Computed values

Task: estimate the DFT-HSE06 result for TaTiZnGa (space group I-4m2, No. 119).
Answer: bulk elastic modulus 146 GPa

Task: estimate the MACE-MPA-0 (machine-learned potential) result for In4PN2Sb (space group P-4m2, No. 115).
Answer: volume 22 Å³ per atom

Q: What does DFT-HSE06 give for Ru2GaAl (space group Fm-3m)?
A: The mean density of states in a window of roughly ±0.2 eV centred on EF is 0.612 states/eV per atom and the mean Fermi speed is 6.906 10⁵ m/s.

Task: estimate the rMS-RPBEl result for TiIrRhCu (space group F-43m, No. 216).
Answer: mean density of states in a window of roughly ±0.2 eV centred on EF 1.114 states/eV per atom and mean Fermi speed 2.501 10⁵ m/s

Q: What does BEEF-vdW give for Nb2GaAl3 (space group R-3m, No. 166) (at 9 GPa)?
A: The mean density of states in a window of roughly ±0.2 eV centred on EF is 0.557 states/eV per atom.

Q: What does PET-MAD-S 1.6 (machine-learned potential) give for Ca2BiInS5 (space group Cmc2_1, No. 36)?
A: The wavenumber of the lowest-lying optical phonon at the Brillouin zone centre (negative if imaginary) is 35.94 1/cm.

Task: estimate the DFT-HSE06 result for NbCo2Zn (space group Fm-3m, No. 225) (-1.2% biaxial strain in the (001) plane) (remark: doubtful; without LO-TO splitting).
Answer: highest-frequency Γ mode without LO–TO splitting 239 1/cm

Task: estimate the rVV10 result for ZnSe2C2O6F6 (space group R-3, No. 148).
Answer: bulk elastic modulus 17 GPa

Q: What does DFT-HSE06 give for CaCo2SiSb (space group I4mm, No. 107) (remark: without LO-TO splitting)?
A: The highest-frequency Γ mode without LO–TO splitting is 387 1/cm.

Task: estimate the DFT-PBEsol result for PbGe3Si (space group Imm2) (-3% uniaxial strain along [010]) (remark: without LO-TO splitting).
Answer: highest-frequency Γ mode without LO–TO splitting 414 1/cm

Task: estimate the HSE06+D3(BJ) result for Ti3Se2S4 (space group C2/m, No. 12) (at 2 GPa).
Answer: calculated bandgap energy 0.0 eV

Task: estimate the DFT-r2SCAN result for Ag2GeS3 (space group Cmc2_1, No. 36).
Answer: E_form -0.3 eV/atom
Experimentally, Ag2GeS3 (Cmc21) has a formation enthalpy of -198 kJ/mol (298 K, EMF).

Q: What does HSE06@PBE give for CLYC (CLYC)?
A: The calculated Eg^dir is 6.526 eV.
Experimentally, Cs2LiYCl6 (Fm-3m) has a band gap of 7.5 eV (estimate from optical spectroscopy).

Q: What does mBEEF give for Pd3In (space group Pm-3m, No. 221)?
A: The volume is 16 Å³ per atom.

Q: What does r2SCAN+D4 give for MgCd2ZnSe4 (space group R3m, No. 160) (remark: doubtful: it includes the strain energy of another functional's geometry)?
A: The E_form is -0.9 eV/atom.

Q: What does optPBE-vdW give for Nb5Ga (space group P2/m, No. 10)?
A: The volume is 18 Å³ per atom.

Q: What does Stillinger-Weber (force field) give for Cd5S3Te2 (space group I-4m2, No. 119) (-1.5% uniaxial strain along [001])?
A: The wavenumber of the lowest-lying optical phonon at the Brillouin zone centre (negative if imaginary) is 51.68 1/cm.

Task: estimate the DFT-r2SCAN result for K4AuCl3 (space group Pm-3m, No. 221).
Answer: average electron effective mass 0.66 mₑ

Task: estimate the DFT-PBEsol result for K2BeGeCl6 (space group R3).
Answer: ΘD (elastic) 131.5 K

Task: estimate the HISS result for Hg2Al (space group P2_1/m, No. 11).
Answer: mean density of states in a window of roughly ±0.2 eV centred on EF 0.299 states/eV per atom

Task: estimate the WC result for ZrTa3Ge2 (space group Fmm2, No. 42).
Answer: mean density of states in a window of roughly ±0.2 eV centred on EF 0.579 states/eV per atom

Task: estimate the PBEsol+SOC result for Li2CrOF5 (space group Cm, No. 8).
Answer: total magnetic moment per atom 0.1 Bohr magnetons per atom

Task: estimate the rev-vdW-DF2 result for Sr2Ir (space group Fm-3m, No. 225).
Answer: calculated bandgap energy 0.0 eV

Task: estimate the DFT-r2SCAN result for Ca6SnSe2S6 (space group Fm-3m, No. 225).
Answer: direction-averaged hole mass mh (harmonic mean) 0.552 mₑ